DFT results

compound & space group & case & theory & remark & result & measured \\
\hline
wurtzite AlP & P63mc & neutral F interstitial, 36-atom cell, P-rich & DFT (LDA) & - & formation enthalpy -2.4 eV & - \\
HfZrCl$_8$ & #3 & - & r2SCAN+D3(BJ) & doubtful & hole effective mass m$_h$* harmonically averaged over directions 1.947 m_e & - \\
orthorhombic germanium(II) sulfide & #62 & ultrathin sheet, 1-layer slab & rVV10 & - & electron affinity 3.4 eV & GeS (Pnma): electron affinity 4.11 eV (photoemission ionisation energy minus band gap) \\
NaPb(110) & #123 & film thickness 11.9 Å & DFT-r2SCAN & doubtful: it includes the strain energy of another functional's geometry & surface energy γ 0.3 J/m^2 & - \\
IrCo3Si4 & R3 & neutral Si-on-Co antisite, 32-atom cell, from the pure elements & DFT-PBE & doubtful: it includes the strain energy of another functional's geometry & formation enthalpy 3.9 eV & - \\
ZrGeSi(001) & #15 & film thickness 11.3 Å & DFT-PBEsol & - & mean NN distance 2.616 Å; slab thickness between the outermost nuclei 9.224 Å; shortest nearest-neighbor distance 2.462 Å & - \\
ullmannite-type PdSbS & P213 & Pb substituting for Sb, 1 in 8 & DFT-PBE & - & N(E) within ~0.4 eV of E$_F$ 0.409 states/eV per atom & - \\
hcp Hf & P63/mmc & (10-10) surface, 13.7 Å film & revPBE & doubtful: it includes the strain energy of another functional's geometry & surface energy γ 1.8 J/m^2 & - \\
germanium monophosphide & - & ultrathin sheet & DFT-PBE & - & lattice constant a 3.662 Å; b lattice parameter 21.46 Å; height difference Δz between the highest and lowest atoms 4.977 Å & - \\
TiW & #11 & neutral V$_{\mathrm{Ti}}$ center, calculated in a cell of 32 atoms & DFT-PBEsol & - & N(E) within ~0.4 eV of E$_F$ 1.216 states/eV per atom & - \\
CoNiB & Ima2 & (010) surface, 7.4 Å film & DFT-r2SCAN & doubtful: it includes the strain energy of another functional's geometry & surface energy γ 3.0 J/m^2 & - \\
AlCu & - & (100) film, about 11 Å thick, with Ti for the outermost Al & DFT-r2SCAN & doubtful & vacuum work function 4.0 eV & - \\
CdPtF$_6$ & #148 & neutral V$_{\mathrm{Pt}}$ center, calculated in a cell of 32 atoms & DFT-PBE & - & average outward displacement of the defect's nearest neighbors 0.445 Å; largest displacement of a host atom 0.451 Å & - \\
zinc-blende CdSe & F-43m & (110) surface, 6.5 Å film & HSE06@PBE & - & valence band maximum below the vacuum level 6.2 eV & CdSe (wurtzite, P63mc): ionisation energy 6.62 eV ((110) face, photothreshold) \\
CsCl-type caesium iodide(110) & - & film thickness 9.6 Å & DFT (LDA) & - & electron affinity 1.8 eV & CsI (Pm-3m): electron affinity 0.1 eV \\
Mg$_6$SiGe$_2$(001) & #71 & film thickness 20.2 Å & DFT-r2SCAN & - & electron affinity 3.6 eV & - \\
CdBiS$_2$Br(010) & #12 & film thickness 4.0 Å & HSE06@PBE & - & valence band maximum below the vacuum level 7.0 eV & - \\
CoCu$_2$(001) & #139 & film thickness 11.0 Å & DFT (LDA) & - & net spin moment 0.5 μ_B/atom & - \\
Cd$_2$BiSbGa$_2$S$_8$ & #5 & - & SevenNet-0 (machine-learned potential) & - & frequency of the highest optical mode at Γ in the computed cell 303.1 cm-1 & - \\
HfTaNbC$_3$ & #44 & - & DFT-r2SCAN & - & N(E) within ~0.4 eV of E$_F$ 0.273 states/eV per atom & - \\
PbCdTe$_2$ & #186 & ultrathin sheet, 1-layer slab & MS2 & doubtful & vacuum work function 2.9 eV & - \\
Zr$_{10}$Al$_3$Sb$_3$ & #189 & Ga$_{\mathrm{Al}}$ center, 1 out of 6 & DFT-PBE & - & substitution energy E$_{sub}$ -0.4 eV & - \\
GeSiO$_4$(100) & #113 & film thickness 8.6 Å & revPBE+D3(BJ) & - & valence band maximum below the vacuum level 8.3 eV & - \\
Al$_2$AsP & #123 & - & rSCAN & doubtful & N(E) within ~0.4 eV of E$_F$ 0.305 states/eV per atom & - \\
diiron arsenide & #129 & Mn$_{\mathrm{Fe}}$ center (12-fold site), 1 out of 16 & DFT-PBEsol & - & substitution energy E$_{sub}$ 0.1 eV & - \\
CoNiSi$_2$(110) & #25 & film thickness 6.6 Å & DFT-PBE & - & mean NN distance 2.312 Å; slab thickness between the outermost nuclei 4.439 Å; shortest nearest-neighbor distance 2.233 Å & - \\
cubic barium zirconium oxide & - & - & DFT-r2SCAN & - & volume 15 Å^3/atom & volume 14.73 Å³/atom (diffraction) \\
Ru$_3$Cu$_4$Al$_3$ & #6 & Pd$_{\mathrm{Cu}}$ center (next to 2 Al, 5 Cu and 5 Ru), 25% Pd-doped & DFT (LDA) & - & N(E) within ~0.4 eV of E$_F$ 0.637 states/eV per atom & - \\
Hf4C3N & Pm-3m & Ti substituting for Hf (next to 6 C), 1 in 16 & DFT-r2SCAN & - & substitution energy E$_{sub}$ 0.5 eV & - \\
MgCd$_2$O$_3$ & #164 & neutral V$_{\mathrm{Cd}}$ center, 24-atom cell, μ$_i$ = μ$_i$(pure element) & DFT (LDA) & doubtful: it includes the strain energy of another functional's geometry & formation enthalpy 4.5 eV & - \\
Co$_2$GeSi(100) & #12 & film thickness 11.6 Å & DFT-PBEsol & doubtful: it includes the strain energy of another functional's geometry & surface energy γ 2.0 J/m^2 & - \\
YMn6SnSi3Ge2 & P-6m2 & - & MACE-MPA-0 (machine-learned potential) & - & Hill shear modulus 78.18 GPa; Hill-averaged Young's modulus 191.2 GPa; frequency of the highest optical mode at Γ in the computed cell 344.7 cm-1; formation energy referenced to the P6/mmm phases of YMn$_6$Sn$_4$Ge$_2$ and YMn$_6$Si$_4$Ge$_2$ 48.54 meV atom⁻¹; Poisson's ratio ν$_H$ in the Hill approximation 0.223; polycrystalline P-wave velocity 5.717 km/s & - \\